| Compound | Symmetry | System | experiment | Functional | Remark | Result |
|---|---|---|---|---|---|---|
| W2InYO8 | P-3m1, trigonal | - | - | HSE | - | density 4.832 g/cm³; mean distance to the nearest neighbour 1.909 Å; lattice constant a 6.010 Å; lattice constant c 7.683 Å; mean distance from the Y site to its 6 nearest neighbours 2.244 Å |
| AlW4MgC2 | P-6m2, hexagonal | - | - | vdW-DF-C09 | - | volume 14 Å³/atom |
| Nb3W5 | Im-3m | - | - | r²SCAN | - | density of states within about 0.2 eV of the Fermi level 0.454 states/eV per atom |
| MgCd2ZnO4 | R3m | - | - | r²SCAN | - | energy of formation -1.7 eV/atom |
| AlRh2Ba2 | R-3m, rhombohedral | - | - | SevenNet-0 (machine-learned potential) | - | energy of formation -0.6 eV/atom |
| PtHfSSe3 | P3m1, trigonal | - | - | rVV10 | - | volume 24 Å³/atom |
| NiLaSi2 | R3m, rhombohedral | on the lattice of SrNiSi2 | - | HSE | - | calculated band gap 0.0 eV |
| W4S5Se3 | P3m1, trigonal | at 0.5 GPa | - | GFN1-xTB (tight binding) | doubtful: it relaxed to a cell whose proportions differ from the given one's by over 8% | volume 17 Å³/atom |
| IrTaSi | F-43m, cubic | -1.5% biaxial strain in the (001) plane | - | r²SCAN | - | energy relative to the unstrained cell 7.357 meV/atom; mean in-plane stress, positive in tension -4.535 GPa |
| hexagonal cadmium(II) selenide | - | - | volume 28.05 Å³/atom (diffraction) | PET-OMat-S+D3(BJ) (machine-learned potential) | - | volume 29 Å³/atom |
| Ir6Zn3ZrAl2 | Immm | +1.5% biaxial strain in the (100) plane, other dimensions held | - | HISS | - | density of states within about 0.4 eV of the Fermi level 0.165 states/eV per atom; energy relative to the unstrained cell 10.97 meV/atom; mean in-plane stress, positive in tension 8.079 GPa |
| InKTe2 | I-4m2, tetragonal | - | - | r²SCAN | - | density 4.609 g/cm³; mean distance to the nearest neighbour 3.044 Å; lattice constant a 4.390 Å; lattice constant c 15.30 Å; mean distance from the K site to its 8 nearest neighbours 3.724 Å |